Formula, Symmetry, System, Method, Remark, Result, expt.
tetragonal titanium orthosilicate, I-4m2, -, r²SCAN, doubtful: two programs disagree under PBEsol, static dielectric constant 14.3, "Ti0.5Si0.5O2 (alloy): static permittivity 23 (sol-gel film calcined at 600 C, 0.5 kHz to 13 MHz, approximate)"
CsRbV2N4, F-43m, -1% uniaxial strain along [110], DFT-LDA, -, "energy relative to the unstrained cell 0.616 meV/atom; uniaxial stress, positive in tension -1.139 GPa", -
SrTa2S5O, Cm, -1% uniaxial strain along [001], r²SCAN, -, volume 22.3 Å³/atom, -
Zn2Ni3In, R-3m, -, r²SCAN, -, density 8.263 g/cm³; mean distance to the nearest neighbour 2.449 Å; lattice constant a 4.803 Å; lattice constant c 12.72 Å; mean distance from the Zn site to its 16 nearest neighbours 2.950 Å, -
bct Si, I4/mmm, -, DFT-LDA, -, volume 20.9 Å³/atom, Si (Fd-3m): volume 20.02 Å³/atom (diffraction)
Fr2LuAgI5Br, I4mm, -, r2SCAN+SOC, -, mean electron effective mass 0.25 m_e, -
trigonal MoTaNb2C2, P3m1, -, HSE, -, density of states within about 0.2 eV of the Fermi level 0.277 states/eV per atom, -
orthorhombic Cd3S2Se, Cmc21, -, HSE, -, calculated band gap 1.98 eV, -